PBEsol gives the lead zirconium niobium oxide Pb2ZrNbO6 in Fm-3m a volume of 13.7 Å³ per atom. r2SCAN gives CN2Nb2Ti in P3m1 (uniaxial ε_[11-20] = +2.4%, ε_⊥ = 0) a density of states within about 0.2 eV of the Fermi level of 0.465 states/eV per atom, an energy relative to the unstrained cell of 8.481 meV/atom and a uniaxial stress, positive in tension of 10.94 GPa. PBE predicts that ordered PtGe0.5Si0.5 in Pmc21 (+0.75% equibiaxial strain in (001)) has a lattice constant a of 3.715 Å, a lattice constant b of 6.160 Å, a lattice constant c of 5.696 Å, a density of 12.51 g/cm³, a mean distance to the nearest neighbour of 2.455 Å and a shortest distance from Pt to its first shell of neighbours of 2.408 Å. PBEsol gives HfPtS2Se2 in Pm (+2.25% shear, axes [010] and [100]) a hole mass (harmonic mean over directions) of 0.616 m_e. LDA predicts that the strontium calcium hafnium oxide SrCaHf2O6 in I-42m (-3.6% equibiaxial strain in (001)) has a mean electron effective mass of 1.19 electron masses. PBE+D3(BJ) gives PbHgS2 in R3m a lowest optical phonon at the zone centre (negative if imaginary) of 50.81 cm⁻¹. PBEsol predicts that the Pd-Ag-Cu-In compound PdAgCuIn in P3m1 has a density of states within about 0.2 eV of the Fermi level of 0.374 states/eV per atom, a Drude plasma energy (mean over directions) of 6.612 eV, a Drude plasma energy (in the basal plane) of 6.613 eV, a Drude plasma energy (along c) of 6.609 eV, a resistivity times mean free path, ρλ (mean over directions) of 10.25 10⁻¹⁶ Ω m² and a resistivity times mean free path, ρλ (in the basal plane) of 9.559 10⁻¹⁶ Ω m². PBE gives Ge2Ir3Ni5Si6 in Pm (+2% equibiaxial strain in (001)) a lattice constant a of 5.396 Å, a lattice constant b of 3.551 Å, a lattice constant c of 11.56 Å, a density of 8.872 g/cm³, a mean distance to the nearest neighbour of 2.355 Å and a shortest distance from Ni to its first shell of neighbours of 2.287 Å. PBEsol gives ordered Sn0.5Ge0.5O2 in I41/a (remark: doubtful) a mean electronic relative permittivity of 5.258 and a long-wavelength refractive index (mean over directions) of 2.293. MACE-MPA-0 (machine-learned potential) predicts that the Fe-Co-Ni compound Fe4CoNi in Amm2 has a bulk modulus of 195 GPa. PET-MAD-S 1.6 (machine-learned potential) predicts that ordered HfSe0.5S0.5 in Imm2 has a volume of 18.1 Å³ per atom. PBEsol gives AgPbSn in Fmmm a volume of 24.0 Å³ per atom. WC gives the K-Ag-Bi compound K2AgBi in Cmcm (+0.75% [100] uniaxial strain) a theoretical smallest direct gap of 0.933 eV. PBEsol gives ordered MgSe0.25Te0.75 in P-4m2 a formation energy of -0.91 eV per atom. PBE gives the chromium manganese chloride CrMnCl6 in R3 a density of states within about 0.2 eV of the Fermi level of 0.670 states/eV per atom, a spin polarisation near the Fermi level of 100 % and a largest spin moment on one atom of 3.877 μB. LDA predicts that the Co-Cu compound Co3Cu in Cmmm (remark: doubtful) has a mean Fermi velocity of 2.618 10⁵ m/s. PBE predicts that the lithium scandium cobalt hydride LiScCoH5 in P4/nmm (+1.5% equibiaxial strain in (001)) (remark: without LO-TO splitting) has a highest zone-center phonon frequency of 1799 cm⁻¹. r2SCAN predicts that CCrHfSi in R3m (remark: doubtful: it includes the strain energy of another functional's geometry) has a formation energy of -0.23 eV per atom. rSCAN predicts that a sheet of titanium tin selenide TiSnSe4 (biaxial in-plane strain ε = +1%) has a theoretical band gap of 0.00 eV. PBE gives cubic BaSnO3 in Pm-3m (+3% biaxial strain in the (111) plane) a volume of 15.3 Å³ per atom. Measurements on unstrained BaSnO3 (Pm-3m) find a volume of 13.87 Å³/atom (diffraction). PBE predicts that InP in Immm has a theoretical band gap of 0.00 eV. Experiment gives InP (phase not stated) a band gap of 1.35 eV (p-type layer). PBEsol gives Fe3Co2Pt in P4/mmm (-1.5% biaxial strain in the (001) plane) a lattice constant a of 3.711 Å, a lattice constant c of 10.20 Å, a density of 11.36 g/cm³, a mean distance to the nearest neighbour of 2.488 Å, a shortest distance from Co to its first shell of neighbours of 2.418 Å and a longest distance from Co to its first shell of neighbours of 2.625 Å. PBEsol predicts that the niobium silicide Nb5Si3 in P63/mcm (-2% equibiaxial strain in (11-20)) has a strain normal to the (11-20) plane of 1.572 %. PBE predicts that the Ni-Zn-Al compound NiZnAl2 in P21/m ((010) biaxial strain, ε_∥ = +2%, ε_⊥ = 0) has a mean distance to the nearest neighbour of 2.502 Å, a shortest distance from Ni to its first shell of neighbours of 2.448 Å and a longest distance from Ni to its first shell of neighbours of 2.924 Å.